Simulation summary

With DFT (LDA), we obtain for ZrWMo₂Se₂Te₆ (#6) a volume of 24.2 A^3/atom.
With DFT (LDA), we obtain for TiSi₃O₈ (#5) (remark: doubtful: it includes the strain energy of another functional's geometry) an enthalpy of formation of -3.14 eV per atom.
As measured, KBiS2 (R-3m) has a volume of 27.18 Å³/atom (293 K, diffraction). With PW91, we obtain for β-KBiS₂ a volume of 27.8 A^3/atom.
Calculations on Cu2InAlO4 (P-3m1) with GW (G₀W₀@PBE) yield a calculated band-gap energy of 1.86 eV.
Calculations on Fe₃Co₃B₄O₁₂ (#146) with PBE+U yield a maximum atom-resolved spin moment of 3.730 μ_B.
With DFT (LDA), we obtain for BiFeTe₃ (#221) (remark: doubtful) a volume of 25.0 A^3/atom.
Calculations on Ga₂SbPAs₂ (#119) (at the lattice parameters of Ga₂AlPAs₂) with PW91 yield a density of states within about 0.2 eV of the Fermi energy of 0.441 states/eV per atom.
With DFT-PBEsol, we obtain for Cd₃SeTe₂ (#71) an enthalpy of formation of -0.32 eV per atom.
Calculations on NiPdIn₂ (#12) with PET-OMat-S (machine-learned potential) yield a wavenumber of the lowest-lying optical phonon at the Brillouin zone centre (negative if imaginary) of 46.72 cm-1.
With DFT-r2SCAN, we obtain for Ta₂WN₃ (#155) a volume of 10.6 A^3/atom.
With DFT-PBEsol, we obtain for Cu₂ZnSnS₃Se (#1) (uniaxially strained by +3.6% along [010]) a volume of 20.4 A^3/atom.
With PBE+U, we obtain for In2V2O3S3 (C2) (no spin) a density of states within about 0.4 eV of the Fermi energy of 0.352 states/eV per atom.
Calculations on CsRbGa₆ (#8) (sheared by +5.4% between the [010] and [100] axes) with PBE0@PBE yield a calculated smallest direct gap of 1.277 eV.
Measurements on InGaO3 (β-Ga2O3 type, C2/m) at ambient pressure find a band gap of 3.3 eV (approximate). With HSE06@PBE, we obtain for monoclinic InGaO₃ (external pressure of 10 GPa) a calculated band-gap energy of 3.48 eV.
With DFT-PBEsol, we obtain for ZrGe2 (Fddd) (on the lattice of TiGe2) an average nearest-neighbour interatomic distance of 2.603 Å and an average distance from the Zr site to its 10 nearest neighbors of 2.769 Å.
Calculations on MnP-type NiGe with DFT-PBEsol yield a density of states within about 0.2 eV of the Fermi energy of 0.329 states/eV per atom.
Calculations on Sn₂CO₆ (#5) with DFT-PBEsol yield a density of 5.337 g/cc, an average nearest-neighbour interatomic distance of 1.634 Å, a lattice constant c of 6.048 Å, a β angle of the conventional unit cell of 95.54 ° and an average distance from the Sn site to its 4 nearest neighbors of 1.983 Å.
Calculations on BaCaCr₂O₆ (#123) (spins antiparallel between neighbouring (001) planes) with DFT-PBE (remark: doubtful: it includes the strain energy of another functional's geometry) yield an energy difference ΔE relative to the ferromagnetically initialised solution of -76.40 meV per Cr atom.
Calculations on W₃MoC₄ (#38) (uniaxially strained by +0.75% along [100]) with DFT-PBE yield a distance from W to its farthest first-shell neighbor of 2.211 Å and an average lateral strain of -0.159 %.
When unstrained CdSnO3 (Pnma) is measured, the optical gap is 3.0 eV (at an unstated temperature). Calculations on CdSnO₃ (#12) (+2.4% (100) biaxial strain) with DFT-PBEsol yield a calculated smallest direct gap of 0.865 eV.
With DFT-PBEsol, we obtain for KFeSSe (#9) (+2.4% (001) biaxial strain) (remark: not the ground state) a density of states within about 0.2 eV of the Fermi energy of 0.477 states/eV per atom, a spin polarization near the Fermi level of 42.31 %, a maximum atom-resolved spin moment of 2.263 μ_B, a strain-induced change in total energy of 3.599 meV per atom and a mean in-plane stress σ∥ (positive = tensile) of 0.918 GPa.
With MACE-MPA-0 (machine-learned potential), we obtain for CdPt3 (Pm-3m) (on the lattice of MnPt3) a longitudinal wave velocity of the polycrystalline aggregate of 4.490 km/s, a S-wave velocity of the polycrystalline material of 2.116 km/s and an elastic Debye temperature θD of 286.4 K.
Calculations on CaMg₂AsBi (#156) with DFT-r2SCAN yield a calculated smallest direct gap of 1.122 eV.
Calculations on Hf₄N₃ (#139) (+0.5% (001) biaxial strain) with DFT-PBEsol yield a density of states within about 0.2 eV of the Fermi energy of 0.441 states/eV per atom, a strain-induced change in total energy of 1.020 meV per atom and a mean in-plane stress σ∥ (positive = tensile) of 2.464 GPa.
Calculations on Lu6ZnInC2 (P4/mmm) (+0.75% shear strain between [001] and [110]) with DFT-PBEsol yield an average nearest-neighbour interatomic distance of 2.543 Å, a shortest center-to-vertex distance in the In coordination polyhedron of 3.323 Å and a distance from In to its farthest first-shell neighbor of 3.350 Å.
Calculations on PbAlS₂F (#123) (sheared by +6.75% between the [001] and [100] axes) with rSCAN yield a strain-induced change in total energy of 14.05 meV per atom and a stress in shear of 3.829 GPa.
With DFT-r2SCAN, we obtain for AgO (#131) (-0.75% (001) biaxial strain) a wavenumber of the lowest-lying optical phonon at the Brillouin zone centre (negative if imaginary) of 114.4 cm-1.
Calculations on Ag3Co (Imm2) with revTPSS yield a magnetization M of 0.48 μB per atom.
With DFT-PBEsol, we obtain for Ru₇Co (#123) a density of states within about 0.2 eV of the Fermi energy of 1.123 states/eV per atom.
Calculations on SiGe₃O₈ (#71) (-3% (001) biaxial strain) with PBEsol+D3 yield a CBM effective mass of 0.34 m0.
Calculations on InGa₃Se₂S₂ (#156) (external pressure of 1.5 GPa) with PBE+D3(BJ) (remark: doubtful) yield a one-third of the trace of the high-frequency dielectric tensor of 7.713 and a static refractive index n(0) averaged over directions of 2.777.
With WC, we obtain for InGa3N3As (P3m1) a calculated band-gap energy of 0.00 eV.